Computed values

With GGA-PBE, we obtain for Sc₂LaS₄I in P4/mmm a volume per atom of 31.0 Å3/atom.

Calculations on B1 zirconium carbide with GGA-PBE yield a volume per atom of 13.0 Å3/atom. When it is measured, the volume is 12.98 Å³/atom (298 K, diffraction).

With GGA-PBEsol, we obtain for eta-Cu2In in P63/mmc a volume per atom of 14.7 Å3/atom.

With GFN1-xTB (tight binding), we obtain for tin (Sn) in Fm-3m a volume per atom of 20.1 Å3/atom. As measured, Sn (I41/amd) has a volume of 27.05 Å³/atom (diffraction).

Calculations on brookite (titanium dioxide) with GGA-PBE yield a volume per atom of 10.9 Å3/atom. When TiO2 (Pbca) is measured, the volume is 10.72 Å³/atom (diffraction).

Calculations on HgAl2Te4 in I-4 (at 2 GPa) with GGA-PBEsol yield a volume per atom of 29.8 Å3/atom.

Calculations on GeSn₂N₄ in P2₁/m (P = 5 GPa) with MACE-MPA-0 (machine-learned potential) yield a volume per atom of 15.0 Å3/atom.

With r²SCAN, we obtain for Ge₅C in I-4m2 a volume per atom of 18.9 Å3/atom.

With GGA-PBE, we obtain for AlGaN₂ in P3m1 (-2.25% axial strain in the [0001] direction) a volume per atom of 11.1 Å3/atom.

With vdW-DF-C09, we obtain for gold(III) oxide (Au₂O₃) in Fdd2 a volume per atom of 13.1 Å3/atom. In the lab, it shows a volume of 12.95 Å³/atom (diffraction).

With GGA-PBEsol, we obtain for Sr2AlTaO6 in C2/m (+1.5% uniaxial strain along [010]) a volume per atom of 11.9 Å3/atom.

Calculations on Ru₉Mo in P-6m2 ((0001) plane strained biaxially by -1%) with r²SCAN yield a volume per atom of 13.5 Å3/atom.

Calculations on L10 FePt in P4/mmm with PET-OMat-S (machine-learned potential) yield a volume per atom of 14.0 Å3/atom. In experiments on FePt (P4/mmm), the volume is 13.70 Å³/atom (diffraction).

Calculations on Fe₃Li₂TeO₈ in P6₃mc ((0001) plane strained biaxially by +3%) with GGA-PBE yield a volume per atom of 11.3 Å3/atom.

With r²SCAN, we obtain for VTiHfN₃ in I4mm ((001) plane strained biaxially by +1.2%) a volume per atom of 10.3 Å3/atom.

With SCAN, we obtain for ZnLaSbO in P4/nmm a volume per atom of 21.1 Å3/atom.

With PET-OMAD-S (machine-learned potential), we obtain for K₄PBr in R-3m a volume per atom of 39.5 Å3/atom.

Calculations on Al₃P₂As in P3m1 (-1.5% axial strain in the [0001] direction) with MS2 yield a volume per atom of 21.1 Å3/atom.

With SevenNet-0 (machine-learned potential), we obtain for NaLaZr2O6 in Pmm2 (at 3 GPa) a volume per atom of 14.3 Å3/atom.

Calculations on orthorhombic tridymite (silica) in C222₁ (+1.6% axial strain in the [100] direction) with GGA-PBE yield a volume per atom of 16.0 Å3/atom. Measurements on unstrained SiO2 (C2221) find a volume of 15.08 Å³/atom (diffraction).

Calculations on cubic perovskite strontium titanate (P = 8 GPa) with r²SCAN yield a volume per atom of 11.5 Å3/atom. When SrTiO3 (Pm-3m) at ambient pressure is measured, the volume is 11.91 Å³/atom (diffraction).

With GGA-PBE, we obtain for WMoN2 in Cm a volume per atom of 10.2 Å3/atom.

With GGA-PBE, we obtain for NiCo₃B₂ in Fmm2 (+1.5% axial strain in the [010] direction) a volume per atom of 8.7 Å3/atom.

With PET-MAD-S 1.6 (machine-learned potential), we obtain for GaAl₅P₆ in P31m a volume per atom of 20.5 Å3/atom.